| Crystal | Space group | Case | Method | Remark | Result | lab value |
|---|---|---|---|---|---|---|
| Ti₃SiO | Pm3̄m | - | MS-B86bl | - | theoretical band gap 0.00 eV | - |
| C₁₈H₁₀Cl₂O₂Se₂ | P2₁/c | - | HSE06+D3 | - | volume 11.8 Å³ per atom | - |
| Hf2ZrVN4 | Pmmm | - | MS1 | - | volume 11.2 Å³ per atom | - |
| Pb₅SnS₅Te | P3m1 | -1.5% biaxial strain in the (0001) plane | HSE03 | doubtful: the gap is so narrow that the bands may be crossed or inverted | theoretical smallest direct gap 0.817 eV | - |
| urea (CH4N2O) | P-421m | at 6 GPa | QSGW | - | theoretical smallest direct gap 8.905 eV | CH4N2O (P-421m) at ambient pressure: optical gap 6.18 eV (optical data) |
| La5P4S | Immm | - | PBEsol | - | formation energy -1.74 eV per atom | - |
| D019 WIr₃ | P6₃/mmc | -1.6% biaxial strain in the (11-20) plane | MACE-MPA-0 (machine-learned potential) | - | energy relative to the unstrained cell 20.25 meV/atom; mean in-plane stress, positive in tension -14.09 GPa | - |
| CsTlSe | P4/nmm | - | rMS-RPBEl | - | volume 41.8 Å³ per atom | - |
| MoWSi₄ | P4/nmm | - | vdW-DF-cx | - | density of states within about 0.4 eV of the Fermi level 0.107 states/eV per atom | - |
| Ba₃HfZr₂As₆ | C2/m | - | PBEsol | - | lowest optical phonon at the zone centre (negative if imaginary) 78.95 cm⁻¹ | - |
| NpN₂ | Fm3̄m | - | PBEsol | - | magnetic moment 0.33 μB per atom | - |
| Sc₂Bi₂Sb₂S₉ | Cm | - | optB88-vdW | - | theoretical smallest direct gap 1.138 eV | - |